Calculated properties

We ran r2SCAN+U on Mg2V3O9 in Cc and found that its formation enthalpy is -2.54 eV per atom.
When the H interstitial in hexagonal NdPdP in P6_3/mmc, no. 194 is calculated with DFT-r2SCAN (remark: 4f moments left out), the M_tot(host cell + one H atom) − M_tot(host cell) is 0.00 μ_B.
We ran r2SCAN+rVV10 on Ca2Au3Pb2 in R-3m and found that its degree of elongation of the equilibrium particle shape is 1, its Wulff shape flatness is 1.086, its area fraction of the dominant facet family in the Wulff shape is 31 %, its area-weighted mean surface energy from the Wulff construction is 0.89 J m-2, its formation energy of a 5 nm nanoparticle is -0.433 eV per atom and its Wulff shape sphericity Ψ is 0.96.
We ran DFT-HSE06 on calcite-type GaBO3 in R-3c, no. 167 (nonmagnetic calculation) and found that its calculated E_g^dir is 6.25 eV and its calculated density is 4.98 g/cm^3.
We ran r2SCAN+U, scaled to measurement on orthorhombic Sr2CaF6 in Immm, no. 71 and found that its r²SCAN+U emission energy E_em of Mn²⁺ is 2.36 eV.
We ran r2SCAN+rVV10 on the (101) surface of Au3Sb(NO2)4(NO3)16 in P-1 and found that its surface energy γ is 0.20 J m-2.
We ran DFT-HSE06 on Ca4Zr4SnGe7O28 in P1 and found that its calculated E_gap is 5.62 eV.
We ran DFT-r2SCAN on GaAlN2 in Pna21 and found that its electronic contribution to the dielectric constant from r2SCAN is 4.74. In the lab, Al0.5Ga0.5N (alloy, P63mc) shows an electronic permittivity of 4.4 (film, in the basal plane, infrared ellipsometry).